With r2SCAN+D3(BJ), we obtain for WZrS₄ (Cm, No. 8) a lowest zone-centre optic mode frequency (negative when imaginary) of 106.6 cm^-1.
Calculations on silicon carbide (P3m1, No. 156) (-3% uniaxial strain along [11-20]) with non-SCC DFTB (tight binding) yield a lowest zone-centre optic mode frequency (negative when imaginary) of 175.3 cm^-1.
When MgTe (P63mc) is measured, the volume is 32.42 Å³/atom (diffraction). Calculations on zinc blende magnesium telluride with DFT (PBEsol) yield an average volume per atom of 33.4 Å³/atom.
With rMS-RPBEl, we obtain for Cs₅F₄Cl (C2/m, No. 12) (remark: doubtful: it includes the strain energy of another functional's geometry) a formation enthalpy of -2.34 eV per atom.
Calculations on GeSbSe₃ (R3m, No. 160) with DFT (LDA) (remark: without LO-TO splitting) yield an ω_max(Γ) of 229 cm^-1.
With PET-OMat-S (machine-learned potential), we obtain for In₂AuCu₂ (P3m1, No. 156) (remark: without LO-TO splitting) an ω_max(Γ) of 193 cm^-1.
With TM, we obtain for In₆Cd₂Sr₂O₁₂Te (Fmm2, No. 42) an average volume per atom of 21.7 Å³/atom.
Calculations on MgSbS2I (C2/m) with DFT (r2SCAN) yield a static dielectric constant ε0 of 22.8.
With SevenNet-l3i5 (machine-learned potential), we obtain for NiRu₃Mo₂ (P6̄m2, No. 187) (+6.75% shear strain between [11-20] and [1-100]) a lowest zone-centre optic mode frequency (negative when imaginary) of 29.49 cm^-1.
With DFT (PBEsol), we obtain for AlB₃SbAs₃ (Pm, No. 6) a lowest zone-centre optic mode frequency (negative when imaginary) of 66.44 cm^-1.
Measurements on Ca2P2O7 (phase not stated) find an optical gap of 8.3 eV. With r2SCAN+rVV10, we obtain for calcium pyrophosphate (C2/m, No. 12) a calculated band gap of 5.92 eV.
With hybrid DFT (HSE06), we obtain for infinite-layer NiLaO₂ (-1.6% biaxial strain in the (001) plane) (remark: doubtful; without LO-TO splitting) an ω_max(Γ) of 605 cm^-1.